Simulation summary

ordered W₀.₅Mo₀.₅ (No. 65) by MS2 (remark: doubtful: it includes the strain energy of another functional's geometry) => E − E(P21/m) -0.99 meV atom⁻¹
wurtzite Si₀.₅Ge₀.₅ by DFT-PBE (remark: without LO-TO splitting) => ω_max(Γ) 395 cm⁻¹ [experiment: Si0.5Ge0.5 (diamond-type random alloy, Fd-3m): highest zone-centre phonon 490 cm⁻¹ (film, 300 K, Raman scattering)]
B₃In₄P₇ (No. 8) by DFT (LDA) => cell volume per atom 18.3 Å³ per atom
Al₅V₂ (No. 127), +1% uniaxial strain along [100] by SCAN => density of states within about 0.4 eV of the Fermi energy 0.549 states/eV per atom
ordered PbZr₀.₅Ti₀.₅O₃ (No. 25), started as Pm by DFT-PBE (remark: doubtful: it includes the strain energy of another functional's geometry) => formation energy per atom -2.37 eV/atom
Al₂O₆PbSr (No. 123), at 12 GPa by DFT-PBEsol => cell volume per atom 10.1 Å³ per atom
Ge3Si3P4As2, sheet, +1% biaxial strain in its plane by DFT-PBEsol (remark: doubtful) => VBM depth below vacuum 5.58 eV
NbSSe, sheet, +1% biaxial strain in its plane by DFT-PBE (remark: doubtful) => work function 5.67 eV
ordered InSe₀.₇₅S₀.₂₅ (No. 187) by PBE+D3(BJ) => direction-averaged hole mass mh (harmonic mean) 0.131 mₑ, energy per atom referenced to the P3m1-ordered phase with 17% unlike pairs 0.048 meV atom⁻¹
AgAu₂InSn (No. 156), +1.2% biaxial strain in the (10-10) plane by PET-OMat-S (machine-learned potential) => strain energy Es 0.080 meV atom⁻¹, mean in-plane stress σ∥ (positive = tensile) 0.042 GPa
In3AlO6 (R3), +1.6% biaxial strain in the (0001) plane, other dimensions held by DFT (LDA) => electron effective mass m* 0.17 mₑ
CuLi₄NiO₄ (No. 41) by PBE+U => calculated E_CBM − E_VBM over the mesh k-points only (may exceed the true Eg, taken as 0 if below 0.1 eV) 0.32 eV
AsGaInN (No. 160) by DFT-PBEsol => cell volume per atom 18.7 Å³ per atom
cation-ordered wurtzite N₄WZn₃, -2.4% biaxial strain in the (100) plane by PET-OMat-S (machine-learned potential) => cell volume per atom 12.3 Å³ per atom
AlB₂ (No. 191) by DFT (r2SCAN) (remark: without LO-TO splitting) => ω_max(Γ) 1005 cm⁻¹ [experiment: highest zone-centre phonon 980 cm⁻¹ (hexagonal AlB2-type, Raman scattering)]
hexagonal Laves phase CaMg₂ by WC => density of states within about 0.4 eV of the Fermi energy 0.681 states/eV per atom
AlCo₄Ni₂Pt (No. 166) by WC (remark: doubtful: it includes the strain energy of another functional's geometry) => formation energy per atom -0.02 eV/atom
GaGeSbTe₄, 2D sheet, +1.2% biaxial strain in its plane by DFT-PBEsol (remark: doubtful) => conduction band minimum below the vacuum level 4.37 eV
Al₃B₅N₈ (No. 25) by rev-vdW-DF2 => cell volume per atom 10.3 Å³ per atom
MoSe₄Ta (No. 187), +1% biaxial strain in the (0001) plane by PBE+D3(BJ) => lattice strain Δd/d0 of the (0001) planes -0.761 %
Cd₃S₂Se (No. 12), -1.2% biaxial strain in the (001) plane by HSE06@PBE => calculated direct band gap 0.673 eV
IrPdPt₂Si₄ (No. 6), -1% biaxial strain in the (001) plane by DFT-PBE => calculated band gap 0.00 eV
wurtzite AlN (No. 186) by LAK => cell volume per atom 10.5 Å³ per atom [experiment: volume 10.43 Å³/atom (diffraction)]
ordered Sn₀.₂₅Si₀.₂₅Ge₀.₅ (No. 186), +0.8% biaxial strain in the (0001) plane by DFT-PBEsol => cell volume per atom 25.3 Å³ per atom